Task: estimate the LDA result for tetragonal Nb2BiLiO6 (space group No. 123).
Answer: DOS within ~0.2 eV of EF 0.414 states/eV per atom

Q: What does LDA give for rhombohedral ordered Sn0.25Si0.25Ge0.5 (space group No. 160) (+3% (0001) biaxial strain)?
A: The DOS within ~0.2 eV of EF is 0.081 states/eV per atom, the energy relative to the unstrained structure is 19.46 meV per atom and the mean in-plane stress σ∥ (positive = tensile) is 4.117 GPa.

Task: estimate the r2SCAN result for MoP (space group P-6m2).
Answer: DOS within ~0.2 eV of EF 0.379 states/eV per atom and mean magnitude of the group velocity on the Fermi surface 6.299 10⁵ m/s

Task: estimate the PBEsol result for tetragonal HfVCN (space group No. 123).
Answer: DOS within ~0.2 eV of EF 0.603 states/eV per atom and mean magnitude of the group velocity on the Fermi surface 4.542 10⁵ m/s

Task: estimate the PBEsol result for monoclinic NbTa2HfC4 (space group No. 8) (-1.5% (001) biaxial strain).
Answer: DOS within ~0.2 eV of EF 0.299 states/eV per atom, energy relative to the unstrained structure 11.65 meV per atom and mean in-plane stress σ∥ (positive = tensile) -11.22 GPa

Q: What does WC give for Cr3Si-type RhNb3 (+1.6% (001) biaxial strain)?
A: The DOS within ~0.2 eV of EF is 0.786 states/eV per atom.

Task: estimate the PBE result for orthorhombic VZrSiGe (space group No. 25).
Answer: DOS within ~0.2 eV of EF 0.886 states/eV per atom

Q: What does PBE give for hexagonal CrLaGe3 (space group No. 194) (+1.5% [11-20] uniaxial strain)?
A: The DOS within ~0.2 eV of EF is 0.386 states/eV per atom, the near-EF spin polarization is -40.78 %, the largest local magnetic moment (spin contribution) is 1.575 μ_B, the energy relative to the unstrained structure is 2.138 meV per atom and the tension-positive uniaxial stress is 2.521 GPa.
In experiments on unstrained CrLaGe3 (hexagonal BaNiO3-type, P63/mmc), the ordered moment is 1.22 μB (for Cr, neutron diffraction).

Task: estimate the LDA result for monoclinic ScBN2 (space group No. 12) (+2.4% (001) biaxial strain).
Answer: DOS within ~0.2 eV of EF 0.099 states/eV per atom

Task: estimate the r2SCAN result for TiAl2 (space group Cmmm) (+2.25% uniaxial strain along [001]).
Answer: DOS within ~0.2 eV of EF 0.394 states/eV per atom

Task: estimate the PBEsol result for tetragonal MoZrK2Se6 (space group No. 123) (P = 6 GPa).
Answer: DOS within ~0.2 eV of EF 0.667 states/eV per atom

Task: estimate the PW91 result for monoclinic Co2Fe (space group No. 12) ((001) in-plane biaxial strain of +3%, no out-of-plane cell relaxation).
Answer: DOS within ~0.2 eV of EF 0.939 states/eV per atom, near-EF spin polarization -68.32 % and largest local magnetic moment (spin contribution) 2.650 μ_B

Task: estimate the PBE result for tetragonal FeMnLaGe2 (space group No. 119) (+3% [110] uniaxial strain) (remark: doubtful).
Answer: DOS within ~0.2 eV of EF 0.790 states/eV per atom, near-EF spin polarization 20.92 %, largest local magnetic moment (spin contribution) 2.944 μ_B, energy relative to the unstrained structure 5.007 meV per atom and tension-positive uniaxial stress 2.542 GPa

Q: What does r2SCAN give for gamma-CuTi-type AgZr (-0.5% (100) biaxial strain)?
A: The DOS within ~0.2 eV of EF is 0.540 states/eV per atom, the mean magnitude of the group velocity on the Fermi surface is 5.020 10⁵ m/s, the energy relative to the unstrained structure is 0.457 meV per atom and the mean in-plane stress σ∥ (positive = tensile) is -0.730 GPa.

Task: estimate the PBEsol result for hexagonal calcium silicon nitride (CaSiN2) (space group No. 187).
Answer: DOS within ~0.2 eV of EF 0.782 states/eV per atom and mean magnitude of the group velocity on the Fermi surface 3.076 10⁵ m/s

Q: What does PBEsol give for tetragonal Zr2Au (space group No. 139)?
A: The DOS within ~0.2 eV of EF is 0.531 states/eV per atom and the mean magnitude of the group velocity on the Fermi surface is 4.325 10⁵ m/s.

Task: estimate the PBE result for cubic VMg4N4 (space group No. 215) (+2.4% (001) biaxial strain).
Answer: DOS within ~0.2 eV of EF 0.327 states/eV per atom, near-EF spin polarization 99.97 % and largest local magnetic moment (spin contribution) 0.850 μ_B

Task: estimate the LDA result for Hf3Co3GeSi2 (space group P-6).
Answer: DOS within ~0.2 eV of EF 0.676 states/eV per atom and largest local magnetic moment (spin contribution) 0.000 μ_B

Task: estimate the rev-vdW-DF2 result for cubic Ga4C (space group No. 215).
Answer: DOS within ~0.2 eV of EF 0.327 states/eV per atom

Task: estimate the LDA result for tetragonal InLi2Sb (space group No. 123).
Answer: DOS within ~0.2 eV of EF 0.290 states/eV per atom and mean magnitude of the group velocity on the Fermi surface 10.27 10⁵ m/s

Task: estimate the PBE+D3(BJ) result for tetragonal PbHgSe2 (space group No. 123).
Answer: DOS within ~0.2 eV of EF 0.248 states/eV per atom and mean magnitude of the group velocity on the Fermi surface 6.900 10⁵ m/s

Q: What does PBEsol give for hexagonal BiPd (space group No. 194)?
A: The DOS within ~0.2 eV of EF is 0.524 states/eV per atom.

Q: What does PBE give for tetragonal MnSrSi2 (space group No. 139) (P = 2 GPa) (remark: doubtful)?
A: The DOS within ~0.2 eV of EF is 0.653 states/eV per atom.

Task: estimate the RPBE result for WNbMo2 (space group Imm2).
Answer: DOS within ~0.2 eV of EF 0.473 states/eV per atom and mean magnitude of the group velocity on the Fermi surface 7.268 10⁵ m/s

Q: What does r2SCAN give for Ta3W2Ru5 (space group P2/m) (+1% biaxial strain in the (001) plane)?
A: The DOS within ~0.2 eV of EF is 0.556 states/eV per atom.

Task: estimate the LDA result for monoclinic VPtGeSi (space group No. 6).
Answer: DOS within ~0.2 eV of EF 0.640 states/eV per atom

Task: estimate the PBEsol result for tetragonal PbSi4 (space group No. 119).
Answer: DOS within ~0.2 eV of EF 0.090 states/eV per atom

Task: estimate the PBEsol result for orthorhombic NbPSe (space group No. 71) (+3% strain along [010], no Poisson relaxation).
Answer: DOS within ~0.2 eV of EF 0.522 states/eV per atom, energy relative to the unstrained structure 11.97 meV per atom and tension-positive uniaxial stress 6.365 GPa

Task: estimate the rSCAN result for tetragonal Sb2PAs (space group No. 115).
Answer: DOS within ~0.2 eV of EF 0.389 states/eV per atom and mean magnitude of the group velocity on the Fermi surface 7.552 10⁵ m/s

Task: estimate the WC result for orthorhombic ordered Mg0.5Cd0.5ScV (space group No. 65) (+0.8% (001) biaxial strain).
Answer: DOS within ~0.2 eV of EF 0.659 states/eV per atom

Task: estimate the r2SCAN+rVV10 result for orthorhombic Cu3Ni3Sb2 (space group No. 25).
Answer: DOS within ~0.2 eV of EF 0.499 states/eV per atom

Task: estimate the r2SCAN result for PrN (space group Fm-3m).
Answer: DOS within ~0.2 eV of EF 2.045 states/eV per atom, mean magnitude of the group velocity on the Fermi surface 0.426 10⁵ m/s, near-EF spin polarization 97.54 % and largest local magnetic moment (spin contribution) 1.841 μ_B